Computed values

The (100) surface of rutile TiO2 (space group P42/mnm) (6.9 Å film) was studied in HSE, where its ionization potential equals 8.8 eV. As measured, TiO2 (P42/mnm) has an ionisation energy of 8.2 eV ((110) face). Within r²SCAN, the (100) facet of orthorhombic GeSc$_{2}$SeTe$_{3}$ (space group Imm2, No. 44) (5.8-Å-thick slab) is found to have an ionization potential of 5.0 eV. The (100) facet of tetragonal GaPO$_{4}$ (gallium orthophosphate) (space group I$\bar{4}$, No. 82) (7.4-Å-thick slab) was studied in PW91, where its ionization potential equals 8.6 eV. The (110) surface of CsCl-type CsI (space group Pm-3m) (9.6 Å film) was studied in PBE+D3(BJ), where its ionization potential equals 4.9 eV. Experimentally, CsI (Pm-3m) has an ionisation energy of 6.4 eV (photoemission threshold). Within GGA-PBEsol, the (010) facet of monoclinic GaAl$_{3}$N$_{4}$ (space group Cm, No. 8) (7.8-Å-thick slab) is found to have an ionization potential of 5.7 eV. Within rev-vdW-DF2, a sheet of CdCl2-type CoCl2 (space group R-3m) (4 layers) is found to have an ionization potential of 6.4 eV. Within WC, the (001) facet of pyrite-type nickel diphosphide (5.4-Å-thick slab) is found to have an ionization potential of 5.0 eV. The (11$\bar{2}$0) facet of rhombohedral LiBiO$_{3}$ (lithium bismuthate) (space group R$\bar{3}$c, No. 167) (10.8-Å-thick slab) was studied in LDA, where its ionization potential equals 7.6 eV.